Benchmark for C7H4Cl4FGaO (P21/m)

### Volume
| source | value | notes |
|---|---|---|
| r²SCAN+rVV10 | 15.48 Å³/atom | calculated |
| lab | 16.12 Å³/atom | 123 K, diffraction |